Calculated properties

Task: estimate the PBE result for NaTlSe2 (I-42d).
Answer: net moment 0.0 μB per atom

Q: What does r2SCAN+U give for trigonal TlCrCl3 (P3121)?
A: The net moment is 0.8 μB per atom.

Q: What does r2SCAN give for Tl2MnS6 (R-3)?
A: The calculated least direct gap is 0.88 eV.

Q: What does PBEsol give for hexagonal SmZn5 (P6/mmm) (compare: unasked) (remark: 4f levels left out)?
A: The volume in PBEsol is 16.55 Å³ per atom and the formation energy in PBEsol is -0.318 eV per atom.
In the lab, it shows a volume of 17.68 Å³/atom (diffraction).

Q: What does r2SCAN give for TiP (P63/mmc)?
A: The volume is 15 Å³ per atom.

Task: estimate the r2SCAN+D4 result for monoclinic C6H2O2Cl4 (P21/c).
Answer: volume 14 Å³ per atom

Q: What does r2SCAN give for cubic MoFe2Co2Be18 (Fd-3m)?
A: The net moment is 0.0 μB per atom.

Task: estimate the r2SCAN+U result for monoclinic CrMoO4 (Pc).
Answer: energy of formation -2.1 eV per atom